Q: What does DFT-r2SCAN give for the La_{Ba} defect in BaYIn2 (space group P4/mmm) (site fraction 1/8)?
A: The substitution energy is 0.14 eV.

Q: What does HISS give for the Nb_{Cu} defect in SrCuO2 (space group Cmcm) (site fraction 1/8)?
A: The near-Fermi-level density of states (DOS, window half-width ≈ 0.4 eV) is 0.077 states/eV per atom.

Q: What does rMS-RPBEl give for the Ag_{Ni} defect (site 2 of 2) in TiNi4Al5 (space group P4/mmm) (site fraction 1/16) (remark: doubtful: it includes the strain energy of another functional's geometry)?
A: The substitution energy is 1.55 eV.

Task: estimate the HSE03 result for Pt2Cu3 (space group C2/m).
Answer: near-Fermi-level density of states (DOS, window half-width ≈ 0.4 eV) 0.375 states/eV per atom

Q: What does DFT-HSE06 give for a (001)-oriented surface of SrSeO3 (space group P21/m) (thickness t = 6.2 Å)?
A: The γ_surf is 0.23 J/m².

Q: What does PBEsol+DMFT give for a (110)-oriented surface of NbMnIrAl (space group F-43m) (thickness t = 6.4 Å)?
A: The max. long-lived d moment (PM state) is 3.143 μB and the maximum equal-time d-shell moment is 3.387 μB.

Task: estimate the LC-ωPBE result for the Sn_{Si} defect in Lu2Si2O7 (space group C2/m) (site fraction 1/6).
Answer: theoretical largest gap near EF 11.63 eV and theoretical gap between the highest occupied and lowest unoccupied levels 11.63 eV
As measured, undoped Lu2Si2O7 (C2/m) has an optical gap of 7.15 eV (10 K, exciton peak in synchrotron VUV luminescence excitation).

Q: What does DFT-r2SCAN give for Al substituting for Ga (4-fold site) in Sr2Ni4Ga3Sn (space group C222) (1 in 9)?
A: The substitution energy is -0.03 eV.

Q: What does SevenNet-0 (machine-learned potential) give for YbPd4Pt (space group Cmmm)?
A: The bulk modulus B0 is 131 GPa.

Q: What does DFT-PBEsol give for HfZr2NbN4 (space group P4/mmm) (remark: without LO-TO splitting)?
A: The highest phonon wavenumber at q = 0 (without LO–TO splitting) is 619 cm-1.

Q: What does AK13 give for the Hg_{Ag} defect (site 2 of 2) in Sc3PdAg3O8 (space group C2/m) (site fraction 1/6)?
A: The M_tot per cell is 1 μB and the maximum local spin moment is 0.301 μB.

Q: What does DFT-r2SCAN give for Zr2NbPt9 (space group P4/mmm)?
A: The cell length a is 3.998 Å and the c is 12.07 Å.

Task: estimate the DFT-r2SCAN result for Ni substituting for Co (site 8 of 9) in Co9Ag7 (space group P3m1) (11.1% Ni).
Answer: near-Fermi-level density of states (DOS, window half-width ≈ 0.4 eV) 0.666 states/eV per atom, spin polarization P close to the Fermi level -60.57 %, M_tot per cell 15.71 μB and maximum local spin moment 2.034 μB

Q: What does r2SCAN+D3(BJ) give for an atomically thin sheet of Sn4SSe7 (space group Cm) (1 ML)?
A: The directional harmonic mean hole mass ⟨1/mh*⟩⁻¹ is 0.362 m_e.

Task: estimate the PET-OMAD-S (machine-learned potential) result for Zr3Pt (space group Pm-3n).
Answer: G_Hill 47.83 GPa, Hill-averaged Young's modulus 127.7 GPa, C11 218.0 GPa, C12 84.91 GPa, C44 38.26 GPa and max. Γ phonon freq. (computed cell) 235.0 cm-1

Task: estimate the DFT-r2SCAN result for Sr4MgIn3 (space group R-3m).
Answer: mean atomic volume 34.0 Å3/atom

Task: estimate the DFT-HSE06 result for the (010) surface of NbPdSi (space group Pnma) (5.6 Å film).
Answer: theoretical energy band gap 0.00 eV

Task: estimate the rVV10 result for an atomically thin sheet of TaPtS2Se2 (space group Cm) (1 ML).
Answer: cleavage energy 0.48 J/m²

Task: estimate the MN12-L result for the neutral Zr_{Sc} defect (site 2 of 3) in Sc5ZrP6 (space group C2/m) (simulation box of 36 atoms).
Answer: near-Fermi-level density of states (DOS, window half-width ≈ 0.4 eV) 0.212 states/eV per atom

Task: estimate the DFT-HSE06 result for a (001)-oriented surface of Zr4NbC4 (space group I4/m) (thickness t = 7.0 Å).
Answer: near-Fermi-level density of states (DOS, window half-width ≈ 0.2 eV) 0.324 states/eV per atom

Q: What does HLE17 give for Fe6GaSi (space group P4/mmm)?
A: The near-Fermi-level density of states (DOS, window half-width ≈ 0.4 eV) is 0.782 states/eV per atom, the spin polarization P close to the Fermi level is -58.33 % and the maximum local spin moment is 2.596 μB.

Q: What does HSE06+D3 give for CoAsO4 (space group C2/m)?
A: The conduction-band effective mass is 1.10 m_e.

Task: estimate the DFT-PBEsol result for Ce4Cu4O4TeS3 (space group I4mm).
Answer: net magnetic moment μ 0.25 μB per atom

Task: estimate the DFT-r2SCAN result for Fr2KRuF6 (space group Fm-3m).
Answer: near-Fermi-level density of states (DOS, window half-width ≈ 0.4 eV) 0.120 states/eV per atom, spin polarization P close to the Fermi level -93.25 % and maximum local spin moment 0.720 μB